Simulation summary

When Ru3Rh (space group No. 187) (-0.5% biaxial strain in the (0001) plane) is calculated with PET-MAD-S 1.6 (machine-learned potential) (remark: without LO-TO splitting), the ω_max(Γ) is 239 cm⁻¹.

We ran DFT (LDA) on RuNi (space group P4/mmm) (remark: without LO-TO splitting) and found that its ω_max(Γ) is 249 cm⁻¹.

We ran DFT-PBEsol on beta-MoGe2 (space group I4/mmm) (at 3 GPa) (remark: without LO-TO splitting) and found that its ω_max(Γ) is 274 cm⁻¹.

When RuTiS4 (space group No. 65) is calculated with PET-OMat-S (machine-learned potential) (remark: without LO-TO splitting), the ω_max(Γ) is 406 cm⁻¹.

When Ag3In (space group No. 164) (-2.4% biaxial strain in the (0001) plane) is calculated with DFT-PBEsol (remark: without LO-TO splitting), the ω_max(Γ) is 169 cm⁻¹.

We ran MACE-MPA-0 (machine-learned potential) on GaBiO4 (space group P3121) (remark: without LO-TO splitting) and found that its ω_max(Γ) is 657 cm⁻¹.

When AlBN2 (space group No. 115) (+2.4% shear strain between [100] and [001]) is calculated with PET-MAD-S 1.6+D3(BJ) (machine-learned potential) (remark: without LO-TO splitting), the ω_max(Γ) is 969 cm⁻¹.

When CaHgBi (space group No. 216) is calculated with PBE+D3 (remark: without LO-TO splitting), the ω_max(Γ) is 138 cm⁻¹.

We ran MACE-MPA-0 (machine-learned potential) on TaSbS5 (space group No. 107) (remark: without LO-TO splitting) and found that its ω_max(Γ) is 443 cm⁻¹.

When Co2Ni3Si10 (space group No. 12) is calculated with PET-OMat-S (machine-learned potential) (remark: without LO-TO splitting), the ω_max(Γ) is 393 cm⁻¹.

When zirconium tetrachloride (space group No. 13) (+2.4% uniaxial strain along [100]) is calculated with PBE+D3(BJ) (remark: without LO-TO splitting), the ω_max(Γ) is 396 cm⁻¹.

We ran DFT-PBE on TiNbRu2 (space group No. 123) (remark: without LO-TO splitting) and found that its ω_max(Γ) is 289 cm⁻¹.

When VMoN2 (space group No. 166) is calculated with DFT-PBE (remark: doubtful; without LO-TO splitting), the ω_max(Γ) is 587 cm⁻¹.

When HfTaSe4 (space group P2/m) (-1.2% biaxial strain in the (100) plane) is calculated with PBE+D3(BJ) (remark: without LO-TO splitting), the ω_max(Γ) is 249 cm⁻¹.

We ran PET-MAD-S 1.6 (machine-learned potential) on B2 InY (space group No. 221) (remark: without LO-TO splitting) and found that its ω_max(Γ) is 125 cm⁻¹.

We ran DFT-PBEsol on CaSrTiZrO6 (space group No. 216) (remark: without LO-TO splitting) and found that its ω_max(Γ) is 864 cm⁻¹.

When AgBeSb (space group P63mc) is calculated with PET-MAD-S 1.6 (machine-learned potential) (remark: without LO-TO splitting), the ω_max(Γ) is 432 cm⁻¹.

We ran DFT-PBE on 3R-AgScO2 (remark: without LO-TO splitting) and found that its ω_max(Γ) is 608 cm⁻¹.

When zinc-blende ZnS (space group No. 216) is calculated with PET-MAD-S 1.6 (machine-learned potential) (remark: without LO-TO splitting), the ω_max(Γ) is 277 cm⁻¹. In experiments on it, the highest zone-centre phonon is 277 cm⁻¹ (Raman scattering at room temperature).

We ran MACE-MPA-0 (machine-learned potential) on NiAs-type PtSn (-2% uniaxial strain along [11-20]) (remark: without LO-TO splitting) and found that its ω_max(Γ) is 162 cm⁻¹.

We ran MACE-MPA-0 (machine-learned potential) on SnPbSi2O8 (space group No. 6) (remark: without LO-TO splitting) and found that its ω_max(Γ) is 812 cm⁻¹.

When CoAu3AgCd3 (space group No. 99) is calculated with PET-OMat-S (machine-learned potential) (remark: without LO-TO splitting), the ω_max(Γ) is 157 cm⁻¹.

When full-Heusler NbFe2Al (space group Fm-3m) (-1.5% biaxial strain in the (001) plane) is calculated with PET-OMat-S (machine-learned potential) (remark: without LO-TO splitting), the ω_max(Γ) is 352 cm⁻¹.

When V3Cr (space group No. 225) is calculated with DFT-PBEsol (remark: without LO-TO splitting), the ω_max(Γ) is 300 cm⁻¹.

When CuAl3 (space group C2/m) (+2.4% uniaxial strain along [100]) is calculated with RPBE (remark: without LO-TO splitting), the ω_max(Γ) is 352 cm⁻¹.

When 3C-silicon carbide (-2.4% uniaxial strain along [001]) is calculated with EDIP (force field) (remark: without LO-TO splitting), the ω_max(Γ) is 1122 cm⁻¹. Measurements on unstrained SiC (3C (zinc blende), F-43m) find a highest zone-centre phonon of 797.5 cm⁻¹ (292 K, FTIR reflectance).

When w-aluminum nitride (+3% biaxial strain in the (0001) plane, other dimensions held) is calculated with DFT-r2SCAN (remark: without LO-TO splitting), the ω_max(Γ) is 703 cm⁻¹. Measurements on AlN (F-43m) find a highest zone-centre phonon of 646 cm⁻¹ (film, infrared spectroscopic ellipsometry).

We ran PET-OMat-S+D3(BJ) (machine-learned potential) on hexagonal lanthanum oxide (space group No. 164) (remark: without LO-TO splitting) and found that its ω_max(Γ) is 438 cm⁻¹. As measured, La2O3 (P-3m1) has a highest zone-centre phonon of 408 cm⁻¹ (single crystal, Raman spectroscopy).

We ran PBE+D3(BJ) on zinc germanium nitride (space group No. 160) (remark: without LO-TO splitting) and found that its ω_max(Γ) is 759 cm⁻¹. Experimentally, ZnGeN2 (Pna21) has a highest zone-centre phonon of 785.9 cm⁻¹ (single crystal, polarized micro-Raman).

We ran DFT (LDA) on 1T-platinum diselenide (+3% biaxial strain in the (0001) plane, other dimensions held) (remark: without LO-TO splitting) and found that its ω_max(Γ) is 215 cm⁻¹.

We ran rVV10 on zinc-blende cadmium sulfide (space group No. 216) (remark: without LO-TO splitting) and found that its ω_max(Γ) is 221 cm⁻¹. Measurements on CdS (F-43m) find a highest zone-centre phonon of 246 cm⁻¹ (film, 4.1 nm, 100 K, in situ resonant Raman).

We ran DFT-PBEsol on copper gallium oxide (space group No. 194) (on the lattice of CuInO2) (remark: without LO-TO splitting) and found that its ω_max(Γ) is 586 cm⁻¹. In experiments on unstrained CuGaO2 (rhombohedral delafossite, R-3m), the highest zone-centre phonon is 729 cm⁻¹ (Raman spectroscopy).